Simulation summary

CeHBr2 [R3m, #160] was studied in r2SCAN+rVV10, where its maximum sphere-projected spin moment equals 0.93 μ_B.
Within r2SCAN+U+rVV10, C3H4FeO5 [Pc] is found to have a maximum sphere-projected spin moment of 3.49 μ_B, a splitting between spin-up and spin-down bands averaged over the top 1 eV of filled states of 0.001 eV, an average spin splitting in the lowest 1 eV of unoccupied states of 0.002 eV and a relative energy of the lowest-lying non-altermagnetic spin structure (lowest altermagnet taken as zero) of 0.0 meV per magnetic atom.
Within r²SCAN, VRh5In4 [P4/mmm, #123] is found to have a maximum sphere-projected spin moment of 1.25 μ_B.
ScTi5Sn3 [P63/mcm, #193] was studied in r²SCAN, where its maximum sphere-projected spin moment equals 0.84 μ_B.
TiVO3 [R3c, #161] was studied in r2SCAN+U, where its maximum sphere-projected spin moment equals 1.96 μ_B, its splitting between spin-up and spin-down bands averaged over the top 1 eV of filled states equals 0.022 eV, its average spin splitting in the lowest 1 eV of unoccupied states equals 0.022 eV and its relative energy of the lowest-lying non-altermagnetic spin structure (lowest altermagnet taken as zero) equals 16 meV per magnetic atom.
Within r²SCAN, CeRu2Al10 [Cmcm, #63] is found to have a maximum sphere-projected spin moment of 0.80 μ_B. In experiments on it, the ordered moment is 0.34 μB (orthorhombic YbFe2Al10-type, for Ce).
Ca3Mn2Cu2P4 [P-3m1] was studied in r²SCAN, where its maximum sphere-projected spin moment equals 3.81 μ_B.
Within r²SCAN, Cr3CoIr4 [I4/mmm] is found to have a maximum sphere-projected spin moment of 2.63 μ_B.